At the r²SCAN level, MgCu2 in P6/mmm (on the lattice of LaCu2) shows a B_0 of 11 GPa. When unstrained MgCu2 (Fd-3m) is measured, the bulk modulus is 88 GPa.

According to PET-OMAD-S (machine-learned potential), LaAgSb2 in P4/nmm (at 8 GPa) has a B_0 of 96 GPa. Experimentally, LaAgSb2 (P4/nmm) at ambient pressure has a bulk modulus of 74 GPa (powder, synchrotron XRD in a diamond anvil cell).

At the MACE-MPA-0 (machine-learned potential) level, cubic PtZrGe in F-43m shows a B_0 of 164 GPa.

According to PBEsol, monoclinic ordered Mg₀.₅Zn₀.₅Se in Cm has a B_0 of 55 GPa.